DFT results

We ran GGA-PBEsol on Hg3S2Se in I-4m2 (constrained to the Cd3S2Se lattice) (remark: doubtful) and found that its polycrystalline shear modulus in the Voigt-Reuss-Hill approximation is 12.49 GPa, its E_Hill is 35.20 GPa, its C11 is 88.43 GPa, its C12 is 45.57 GPa, its C13 is 59.88 GPa and its C33 is 73.11 GPa. When defect chalcopyrite CdGa2Se4 in I-4 is calculated with GGA-PBEsol, the polycrystalline shear modulus in the Voigt-Reuss-Hill approximation is 20.35 GPa, the E_Hill is 51.50 GPa, the C11 is 53.18 GPa, the C12 is 23.42 GPa and the C13 is 30.77 GPa. In experiments on unstrained HgSe (F-43m), the shear modulus is 14.8 GPa (isotropic average of measured elastic constants), the C11 is 69 GPa (0 K, 10 MHz ultrasonic pulse-echo) and the Poisson's ratio is 0.361 (isotropic average of measured elastic constants). In experiments on unstrained HgSe (cubic, F-43m), the C12 is 44 GPa. In experiments on unstrained HgSe (zinc blende, F-43m), the C44 is 22.7 GPa (292 K, ultrasound). When mercury(II) selenide in F-43m (constrained to the HgS lattice) is calculated with GGA-PBE, the polycrystalline shear modulus in the Voigt-Reuss-Hill approximation is 7.60 GPa, the E_Hill is 22.10 GPa, the C11 is 82.94 GPa, the C12 is 76.54 GPa, the C44 is 13.40 GPa and the Voigt-Reuss-Hill Poisson ratio ν_VRH is 0.453. We ran PET-OMat-S (machine-learned potential) on ruthenium silicide (RuSi2) in Fm-3m and found that its polycrystalline shear modulus in the Voigt-Reuss-Hill approximation is 43.74 GPa, its E_Hill is 120.8 GPa, its C11 is 214.8 GPa, its C12 is 145.2 GPa and its C44 is 50.98 GPa.